DFT results

HfSiS (space group P4/nmm, tetragonal); DFT-PBEsol; average volume per atom: 16.2 A^3/atom [experimental value: volume = 16.52 Å³/atom (diffraction)]
MgRh3In2 (space group P-3m1, trigonal); PET-OMat-S (machine-learned potential); average volume per atom: 16.3 A^3/atom
TiNi2Cu (space group Pmmn); EAM (force field); average volume per atom: 12.6 A^3/atom
WMoSeTe3 (space group Pmn21); rVV10; average volume per atom: 25.3 A^3/atom
Co5Cu3Al2 (space group Pm, monoclinic); EAM (force field); average volume per atom: 12.2 A^3/atom
AgLiCdSiSeS3 (space group P1, triclinic); PET-OMAD-S+D3(BJ) (machine-learned potential); average volume per atom: 20.7 A^3/atom
In3NAsSb (space group Cm, monoclinic); DFT-HSE06; average volume per atom: 25.7 A^3/atom
VNi (space group P4/nmm, tetragonal); r2SCAN+rVV10; average volume per atom: 11.7 A^3/atom
HfSb3 (space group Cmcm); DFT-PBEsol; average volume per atom: 23.9 A^3/atom
SrCaMgAsSb (space group Cmc21, orthorhombic); PET-MAD-S 1.6 (machine-learned potential); average volume per atom: 29.4 A^3/atom
chalcopyrite CdGeAs2 (space group I-42d); DFT-PBEsol; average volume per atom: 25.0 A^3/atom
La2Ni2O5 (space group P42/m, tetragonal); DFT-r2SCAN; average volume per atom: 13.1 A^3/atom